Simulation summary

Mo$_{6}$PbSe$_{4}$S$_{4}$ [P$\bar{1}$, #2]; PET-OMat-S (machine-learned potential); bulk modulus K: 52 GPa
Au4PbSiP2Bi2 [Amm2]; PET-OMat-S (machine-learned potential) (remark: without LO-TO splitting); highest-frequency Γ mode without LO–TO splitting: 359 cm-1
gahnite (ZnAl$_{2}$O$_{4}$); PET-OMAD-S+D3(BJ) (machine-learned potential); volume per atom: 9.3 A^3/atom; vs experimental value: volume = 9.44 Å³/atom (diffraction)
Mo$_{3}$VS$_{8}$ [Imm2, #44], +1.5% strain applied along the [001] axis; GFN1-xTB (tight binding) (remark: doubtful: it relaxed to a cell whose proportions differ from the given one's by over 8%); density of states within about 0.4 eV of the Fermi energy: 0.469 states/eV per atom; energy difference ΔE with respect to the unstrained lattice: 1.427 meV/atom; stress along the uniaxial loading direction (positive for tension): 1.707 GPa
ScB$_{7}$N$_{8}$ [Amm2, #38]; rev-vdW-DF2; crystal density: 2.655 g/cm^3; mean NN distance: 1.482 Å; unit cell dimension a: 2.578 Å; unit-cell edge length b: 12.02 Å; unit-cell parameter c: 9.391 Å; average distance from the Sc site to its 3 nearest neighbors: 1.882 Å
HfO2 [Pnma]; GLLB-SC (remark: doubtful); directionally averaged hole effective mass (harmonic mean): 4.209 m_0
Ag$_{3}$Cu$_{3}$AlSn [Pm, #6], (001)-plane biaxial strain: +3.6%; r²SCAN+D3(BJ); density of states within about 0.2 eV of the Fermi energy: 0.276 states/eV per atom
La$_{2}$Pd$_{2}$ZnSn [Pc, #7], (100)-plane biaxial strain: +2.4%; r2SCAN; calculated electronic band gap: 0.00 eV
SrCr2As2 [I4/mmm]; PET-OMat-S (machine-learned potential) (remark: doubtful: it relaxed to a cell whose proportions differ from the given one's by over 8%); volume per atom: 20.4 A^3/atom
Pb5S3Se2 [R-3m], +4.5% biaxial strain in the (0001) plane; RPBE; energy difference ΔE with respect to the unstrained lattice: 25.21 meV/atom; average in-plane stress (tensile positive): 2.971 GPa
LaOBiS$_{2}$, nanosheet, biaxial strain ε$_{∥}$ = +2%; r²SCAN+rVV10; electron affinity (EA): 4.39 eV
ordered W$_{0.25}$Mo$_{0.75}$S$_{2}$ [Pmm2, #25], ε$_{biax}$ = +2% in the (010) plane, all other strains zero; GFN1-xTB (tight binding) (remark: doubtful: it relaxed to a cell whose proportions differ from the given one's by over 8%); calculated electronic band gap: 0.71 eV
Fe$_{2}$CoNi$_{3}$B$_{6}$ [Amm2, #38], (010)-plane biaxial strain: -0.75%; SevenNet-l3i5 (machine-learned potential); volume per atom: 8.0 A^3/atom
Hf3Ge3N8 [R3]; PET-MAD-S 1.6 (machine-learned potential); single-crystal elastic constant C44: 44.40 GPa; Poisson's ratio (Voigt–Reuss–Hill average): 0.428; polycrystalline P-wave velocity: 4.932 km/s; S-wave velocity of the polycrystalline material: 1.750 km/s; θ$_{D}$ from elastic constants: 250.1 K
Sb2VFeO6 [R3]; PBEsol (remark: not the ground state; doubtful); magnetization M: 0.54 μ_B/atom
NaNb$_{4}$O$_{5}$F [P4/mmm, #123], (001)-plane biaxial strain: +2%; r2SCAN; density of states within about 0.4 eV of the Fermi energy: 0.212 states/eV per atom; average in-plane stress (tensile positive): 9.075 GPa
CuTa [Cmcm]; PBEsol (remark: doubtful); average v$_{F}$: 3.413 10⁵ m/s
InAlO$_{3}$ [R32, #155], +1.5% strain applied along the [1$\bar{1}$00] axis; LDA (remark: doubtful); directionally averaged hole effective mass (harmonic mean): 1.628 m_0
MnAlPb [P4/nmm, #129]; SCAN; magnetization M: 0.98 μ_B/atom
Mg3SSe2 [P3m1]; PBEsol; directionally averaged hole effective mass (harmonic mean): 0.576 m_0; Hill shear modulus: 15.88 GPa; Hill Young's modulus E$_{H}$: 43.14 GPa; single-crystal elastic constant C11: 77.35 GPa; single-crystal elastic constant C12: 39.63 GPa
Mg$_{2}$Zn$_{5}$O$_{7}$ [R3m, #160], (10$\bar{1}$0)-plane biaxial strain: -0.5%; PBEsol; energy difference ΔE with respect to the unstrained lattice: 0.398 meV/atom; average in-plane stress (tensile positive): -0.936 GPa
ordered Sn$_{0.5}$Ge$_{0.5}$Se$_{1.25}$S$_{0.75}$, nanosheet, biaxial strain ε$_{∥}$ = +1.2%; PBE (remark: doubtful); electron affinity (EA): 5.44 eV
Na$_{6}$SiO [P$\bar{6}$m2, #187]; PBEsol; enthalpy of formation: -0.23 eV/atom
TiVO$_{4}$ [P2$_{1}$/c, #14]; WC (remark: doubtful); density of states within about 0.4 eV of the Fermi energy: 0.412 states/eV per atom; spin polarization ratio near the Fermi energy: 79.82 %
Li$_{2}$PBiO$_{6}$ [R3, #146]; AM05; enthalpy of formation: -1.58 eV/atom
AgY$_{3}$S$_{3}$TeSe [P$\bar{6}$, #174]; HSE06@PBE; calculated direct gap E$_{g}$,dir: 2.486 eV
SrMgHfTiO$_{6}$ [F$\bar{4}$3m, #216], under 8 GPa; PBE; volume per atom: 12.2 A^3/atom
AlNbN$_{2}$ [R$\bar{3}$m, #166]; MACE-MPA-0 (machine-learned potential); volume per atom: 9.7 A^3/atom
SnSi$_{2}$Ge$_{3}$ [Cm, #8], ordered variant in Cm; PET-OMAD-S (machine-learned potential); bulk modulus K: 65 GPa
ordered In$_{0.5}$Ga$_{0.5}$P$_{0.5}$Sb$_{0.5}$ [Pmm2, #25]; PET-MAD-S 1.6 (machine-learned potential) (remark: without LO-TO splitting); highest-frequency Γ mode without LO–TO splitting: 303 cm-1
ordered CdS$_{0.6}$Se$_{0.2}$Te$_{0.2}$ [Imm2, #44]; PBE; enthalpy of formation: -0.58 eV/atom
PbF$_{4}$ [I4/mmm, #139]; PBE+D3(BJ) (remark: without LO-TO splitting); highest-frequency Γ mode without LO–TO splitting: 581 cm-1